Calculations on the neutral point defect C_{i} in Nb5Pd2 in I4/mmm (35-atom cell, Nb-rich) with r²SCAN+SOC (remark: doubtful: it includes the strain energy of another functional's geometry) yield a defect formation energy of -0.68 eV. Calculations on a (100) film of Ta2WB2 (about 12 Å thick (on the ordered crystal's own axes), with Nb for the outermost Ta) with HSE12s yield a calculated band gap of 0.00 eV. With TASK, we obtain for Ba2Ti3Se8 (1 1 0) in C2/m (13.2 Å film) a calculated band gap of 1.25 eV. Calculations on the point defect I_{Te} (site 2 of 3) in Cd3SeTe2 in P-4m2 (1 in 8) with r2SCAN meta-GGA yield a lattice constant a of 4.582 Å, a lattice constant c of 19.35 Å, a mean distance from the doped site to its 4 nearest neighbours of 3.082 Å and a change in volume per atom of 2.557 %. Calculations on the neutral point defect He_{i} in TiNi2Al5 in I4/mmm (32-atom cell) with r2SCAN meta-GGA yield a density of states within about 0.4 eV of the Fermi level of 0.331 states/eV per atom. As measured, TaPd2 (Immm) has a volume of 15.36 Å³/atom (diffraction). Calculations on TaPd2 in I4/mmm with DFT (PBEsol) yield a volume of 15.5 Å³/atom. Calculations on GaAlIn3BP6 in Cm with AK13 yield a hole mass (harmonic mean over directions) of 0.381 m_e. With vdW-DF, we obtain for As substituting for Bi (site 2 of 3) in BaSrMg2Bi4 in I4mm (1 in 20) a calculated gap between filled and empty levels of 0.000 eV. With r²SCAN+rVV10, we obtain for WMoS2Te2 in P2_1/m a density of states within about 0.4 eV of the Fermi level of 0.288 states/eV per atom. Calculations on MgScTi4Co6 in I4/mmm with r2SCAN meta-GGA yield a net moment of 0.26 μB/atom. Calculations on V6BC3 in C2/m with MACE-MPA-0 (machine-learned potential) yield a bulk modulus of 287 GPa. With DFT (PBEsol), we obtain for Ga2AlN2As in Imm2 a transverse speed of sound in a polycrystal of 3.279 km/s and an elastic Debye temperature of 449.5 K.